Calculated properties

crystal, symmetry, method, calculated energy band gap [eV], experiment
LiSrH2I, "Cmcm, orthorhombic", r2SCAN, 4.1, -
Zn2NBr, "Pna21, orthorhombic", DD-r²SCANH with spin-orbit coupling, 3.9, band gap 3.28 eV
La4C3Br2, "C2/m, monoclinic", r2SCAN, 0.0, -
BaSi2B2O8, "P321, trigonal", HSE06, 7.2, -
Sn2O3, P21/c, HSE06, 2.6, -
NaGaCl4, "I-42m, tetragonal", HSE06, 5.6, -
Na2SiO3, "Cmc21, orthorhombic", HSE06, 5.8, -
KSrTaO4, P4/nmm, r²SCAN+rVV10, 2.6, -
LiCaAl4, F-43m, r2SCAN, 0.0, -
KAgV2O6, "C2/c, monoclinic", HSE06, 3.3, -
ThMg2, "P63/mmc, hexagonal", r2SCAN, 0.0, -
NaGaI3Br, "P21/c, monoclinic", G0W0 with spin-orbit coupling, 4.7, -